crystal & symmetry & system & theory & remark & result & measured \\
\hline
EuPt₂C₂ & Fddd, No. 70 & - & PBE+U & - & formation energy 0.33 eV/atom & - \\
LiNd2AgSb4 & P-4m2 & - & PET-OMat-S (machine-learned potential) & - & lowest ω_opt(Γ) (< 0 if imaginary) 48.43 cm-1 & - \\
BaPd₂Bi₂ & P4/mmm, No. 123 & - & DFT (PBEsol) & - & volume 26.6 A^3/atom & - \\
CuZnSe2 & R3m & +2% biaxial strain in the (0001) plane & DFT (PBE) & - & volume 22.7 A^3/atom & - \\
PtNi3 & Cmmm & +3% shear strain between [010] and [100] & DFT (PBEsol) & - & net magnetization 0.54 μ_B/atom & unstrained Ni0.75Pt0.25 (alloy): saturation moment per atom = 0.44 μB \\
PdNiGeSi & Pm, No. 6 & - & DFT (PBE) & - & DOS within ~0.2 eV of EF 0.298 states/eV per atom & - \\
MgCu₂Zn₃O₆ & R3, No. 146 & - & DFT (PBE) & - & volume 12.2 A^3/atom & - \\
HfGe3O8 & Immm & - & HSE06 hybrid DFT & - & calculated direct band gap 3.560 eV & - \\
cubic perovskite PbSnO3 & Pm-3m & - & BLYP & doubtful & mh* (harmonic average over directions) 1.587 m_0 & - \\
HfZrW₂Re₂ & Imm2, No. 44 & - & DFT (PBE) & - & volume 18.1 A^3/atom & - \\
Sc₂Ge₂Te₅ & P3̄m1, No. 164 & biaxially strained by -2.25% in the (0001) plane & rev-vdW-DF2 & - & strain along the (0001) plane normal 1.658 % & - \\
Ga2PSb & Ima2 & - & DFT (PBEsol) & - & formation energy -0.19 eV/atom & - \\
ZnMnTe₂ & P3̄m1, No. 164 & - & DFT-LDA & not the ground state & net magnetization 1.16 μ_B/atom & - \\
TaNb₂N₃ & C2/m, No. 12 & - & r2SCAN meta-GGA & - & formation energy -1.13 eV/atom & - \\
ordered Mg₀.₂Zn₀.₈O & R3m, No. 160 & biaxially strained by +0.5% in the (0001) plane & DFT (PBEsol) & - & unit-cell parameter a 3.239 Å; lattice constant c 39.16 Å; mass density 5.123 g/cm^3; mean nearest-neighbour distance 1.972 Å; smallest first-neighbour distance of zinc 1.970 Å; longest Zn–neighbour distance in the first coordination sphere 1.982 Å & - \\
SiO₂ (silica) & Ima2, No. 46 & +0.75% [100] uniaxial strain & non-SCC DFTB (tight binding) & - & volume 16.7 A^3/atom & unstrained SiO2 (P3221): volume = 12.56 Å³/atom (diffraction) \\